First-principles data

| compound | symmetry | system | method | remark | result | observed |
|---|---|---|---|---|---|---|
| 4H-germanium (10-10) | - | 6.9 Å film, hydrogen-capped | HSE06 | - | calculated direct gap Eg,dir 1.781 eV | - |
| TiSnSe4 | C2/m | sheet, 1 layer | PBE+D3(BJ) | - | electronic density of states near the Fermi level (within about 0.2 eV) 0.207 states/eV per atom | - |
| Ge2 Se1 Te1 | Pmc2_1, #26 | 2D sheet, 3 layers | HSE06@PBE | doubtful: the cells may differ in a second way, such as a distortion that only some of them made, so their differences needn't come from the stated change | CBM depth below vacuum 3.45 eV | - |
| Mg2Zn2STe3 | Cm | (010) surface, 8.5 Å film | PBE | - | ionisation energy 5.64 eV | - |
| aluminum nitride | - | - | PBEsol | - | mean atomic volume 10.5 Å^3/atom | volume = 10.43 Å³/atom (diffraction) |
| Mo1 O6 W1 | Cmm2, #35 | - | HSE06 | - | calculated Eg 2.20 eV | - |
| Ge1 La1 Ni2 Si1 (1 1 0) | I4mm, #107 | 8.2 Å film | LDA | - | work function Φ 4.05 eV | - |
| S2 Se1 Zn3 (11-20) | P3m1, #156 | 7.7 Å film | PBEsol | - | calculated direct gap Eg,dir 2.256 eV | - |